We ran HSE06 hybrid DFT on RhNiLaGe2 [P4/nmm] and found that its calculated bandgap energy is 0.00 eV.
We ran HSE06 hybrid DFT on AuCsSe3 [C2/c] and found that its calculated bandgap energy is 1.74 eV.
When Pb3CaBr8 [R-3m] is calculated with HSE06 hybrid DFT, the calculated bandgap energy is 3.43 eV.
When Cd2SeO6H2 [C2/c] is calculated with HSE06 hybrid DFT, the calculated bandgap energy is 3.85 eV.
We ran HSE06 hybrid DFT on TiK2HF7 [P2_1/m] and found that its calculated bandgap energy is 7.22 eV.
We ran r2SCAN meta-GGA on AuInSn [Pnma] and found that its calculated bandgap energy is 0.00 eV.
We ran HSE06 hybrid DFT on RuMn3S6 [R-3] and found that its calculated bandgap energy is 0.00 eV.
When Ni2Fe3VP6O24 [R3] is calculated with HSE06 hybrid DFT, the calculated bandgap energy is 2.58 eV.
We ran HSE06 hybrid DFT on Hf2Ni2InBi [I-42d] and found that its calculated bandgap energy is 0.35 eV.
We ran HSE06 hybrid DFT on C14H15NO2 [Aea2] and found that its calculated bandgap energy is 3.38 eV.
When BaSnSb [P-6m2] is calculated with r2SCAN+rVV10, the calculated bandgap energy is 0.00 eV.
When gamma-Ti3O5 [C2/c] is calculated with HSE06 hybrid DFT, the calculated bandgap energy is 0.79 eV. When Ti3O5 (C2/m) is measured, the band gap is 0.3 eV (single crystal, 295 K, onset of optical conductivity from polarized reflectivity).
We ran r2SCAN meta-GGA on K5SbO4F2 [Amm2] and found that its calculated bandgap energy is 3.68 eV.
When Pu2MgK3O9 [P-3m1] is calculated with HSE06 hybrid DFT, the calculated bandgap energy is 2.26 eV.
When CuLuEuTe3 [Cmcm] is calculated with HSE06 hybrid DFT, the calculated bandgap energy is 0.96 eV.
We ran HSE06 hybrid DFT on NiTlLiF6 [P4_2nm] and found that its calculated bandgap energy is 3.82 eV.
We ran HSE06 hybrid DFT on ordered AgTe0.5S1.5 [Cmc2_1] and found that its calculated bandgap energy is 2.26 eV.
We ran HSE06 hybrid DFT on FeTi5P6O24 [P1] and found that its calculated bandgap energy is 1.32 eV.
When PdCuGa5 [C2/c] is calculated with r2SCAN meta-GGA, the calculated bandgap energy is 0.00 eV.
When pyrite-type MgSe2 [Pa-3] is calculated with GW (G₀W₀@r2SCAN), the calculated bandgap energy is 3.25 eV.
We ran HSE06 hybrid DFT on NdKS2 [R-3m] (remark: 4f levels left out) and found that its calculated bandgap energy is 3.12 eV.
When In3Ni2La2 [C2/m] is calculated with r2SCAN meta-GGA, the calculated bandgap energy is 0.00 eV.
When MnCsI2Cl [P4/mmm] is calculated with HSE06 hybrid DFT, the calculated bandgap energy is 3.24 eV.
We ran r2SCAN+rVV10 on La6PSe3S2 [C2/m] and found that its calculated bandgap energy is 0.00 eV.